Within PBEsol+D3, a 2D slab of monoclinic BiSbS$_3$ (space group C2/m) (2-layer) (remark: doubtful: it includes the strain energy of another functional's geometry) is found to have a cleaving energy of 0.47 J/m^2. Within MACE-MPA-0+D3(BJ) (machine-learned potential), a 2D slab of monoclinic CdBiO$_2$Cl (space group P2$_1$/m) (1L) is found to have a cleaving energy of 0.90 J/m^2. Within PBE+D3(BJ), trigonal ordered W$_{0.25}$Mo$_{0.75}$S$_{1.75}$Se$_{0.25}$ (space group P3m1) is found to have an a of 3.164 Å and a unit-cell edge length c of 24.32 Å. Within revTPSS, the (11$\bar{2}$0) surface plane of rhombohedral YAlN$_2$ (yttrium aluminum nitride) (space group R$\bar{3}$m) (9.6 Å thick film) (remark: doubtful: it includes the strain energy of another functional's geometry) is found to have a surface energy of 1.81 J/m^2. Within HSE06, a neutral O-site vacancy (next to 1 Al) in rhombohedral ScBi$_2$AlO$_6$ (scandium bismuth aluminum oxide) (space group R3) (30-atom host supercell) is found to have a theoretical energy separation between the highest filled and lowest empty states of 1.742 eV. Within GFN1-xTB (tight binding), cubic indium(III) phosphide (space group F$\bar{4}$3m) is found to have a V/N of 26.7 Å3/atom. In the lab, it shows a volume of 25.03 Å³/atom (diffraction). the cubic cobalt(111) surface (space group Fm$\bar{3}$m) (10.2 Å thick film) was studied in optB88-vdW, where its theoretical energy band gap equals 0.00 eV. Measurements on bulk Co (A1, Fm-3m) find a band gap of 0 eV (metallic, no gap). Within MACE-MPA-0 (machine-learned potential), cubic ordered Zn$_{0.75}$Cd$_{0.25}$S (space group P$\bar{4}$3m) is found to have a ΔE$_{mix}$ vs. F$\bar{4}$3m CdS and F$\bar{4}$3m ZnS of 15.95 meV per atom. Within MACE-MPA-0 (machine-learned potential), monoclinic ordered Sn$_{1.5}$Ge$_{0.5}$SiN$_4$ (space group Pm) is found to have a V/N of 13.8 Å3/atom. γ-TaNO was studied in PET-OMat-S (machine-learned potential), where its V/N equals 13.7 Å3/atom. In the lab, TaNO (C2/m) shows a volume of 13.51 Å³/atom (diffraction). Within PBEsol, LaYScAlO6 (space group I-4) is found to have a directionally averaged hole effective mass (harmonic mean) of 1.105 m0. Within PBE, hexagonal pentaniobium trisilicide (space group P6$_3$/mcm) is found to have an a of 7.567 Å and a unit-cell edge length c of 5.274 Å. In experiments on it, a = 7.54, c = 5.249 Å (D8_8). The (0001) surface of CrSn2 (space group P6422) (9.9 Å film) was studied in PBEsol, where its average distance from each atom to its closest neighbor equals 2.800 Å, its slab thickness d between the centres of the outermost atoms equals 7.699 Å and its shortest interatomic distance equals 2.738 Å. Within PBEsol, neutral interstitial H in cubic sodium iodide (space group Fm$\bar{3}$m) (32-atom host supercell) is found to have a maximum host-atom displacement of 0.097 Å. Within r2SCAN, Sc4AlInN6 (space group C2/m) is found to have a ρ$_{calc}$ of 5.059 g cm⁻³, an average distance from each atom to its closest neighbor of 2.169 Å, an a of 5.484 Å, a b-axis length of 9.410 Å, a unit-cell edge length c of 5.476 Å and a conventional unit-cell parameter β of 109.5 deg. Within PBE, a (10$\bar{1}$0)-oriented film of Sr-In compound SrIn$_2$ (t ≈ 9 Å, outermost In atoms replaced with Hg) (remark: doubtful) is found to have a D(E) averaged from about 0.2 eV below to about 0.2 eV above E$_F$ of 0.719 states/eV per atom. trigonal NaCu$_4$S$_2$O$_2$ (space group P3m1) was studied in MACE-MPA-0 (machine-learned potential) (remark: doubtful: the cell and its end members may not have kept one structure), where its ΔE$_{mix}$ vs. P$\bar{3}$m1 NaCu$_4$S$_4$ and P$\bar{3}$m1 NaCu$_4$O$_4$ equals 61.34 meV per atom. Within revPBE, the hexagonal Li-Ag compound LiAg(10$\bar{1}$0) surface (space group P6$_3$/mmc) (5.1 Å thick film) is found to have a D(E) averaged from about 0.2 eV below to about 0.2 eV above E$_F$ of 0.332 states/eV per atom. A Sb dopant on a Cd site (site 1 of 4) in rhombohedral Cd$_6$SSe$_5$ (space group R3) (1 in every 12 substituted) was studied in r2SCAN, where its a equals 7.494 Å, its unit-cell edge length c equals 21.17 Å, its average distance from the dopant site to its 4 nearest neighbors equals 2.862 Å and its volumetric strain based on volume per atom equals 1.428 %. The (100) surface of Co2Al3 (space group C2/m) (14.8 Å film) was studied in PBE (remark: doubtful: the cells may differ in a second way, such as a distortion that only some of them made, so their differences needn't come from the stated change), where its WF equals 3.82 eV. orthorhombic IrNiSi$_2$ (iridium nickel silicide) (space group Pmm2) was studied in PBEsol, where its polycrystalline shear wave velocity equals 3.133 km s⁻¹ and its Debye temperature derived from elastic moduli equals 449.8 K. Within HSE06, the (110) surface of YScInN3 (space group I4mm) (9.5 Å film) is found to have an EA of 2.70 eV. trigonal La-Y compound LaY (space group P3m1) was studied in PBE, where its D(E) averaged from about 0.2 eV below to about 0.2 eV above E$_F$ equals 1.569 states/eV per atom, its average v$_F$ equals 2.221 10⁵ m/s, its G$_H$ equals 20.22 GPa, its aggregate Young's modulus Y (VRH) equals 50.16 GPa, its c$_{11}$ equals 60.52 GPa and its c$_{12}$ equals 22.76 GPa. The (11-20) surface of Ga2AlP2Sb (space group P3m1) (4.0 Å film) was studied in PET-OMat-S (machine-learned potential), where its surface energy equals 0.45 J/m^2.